MgGd4Ru (F-43m): calculated and measured properties

Lattice constant a. In the lab it is 13.814 Å (powder X-ray diffraction). Calculations give 13.92 Å with PBE+U.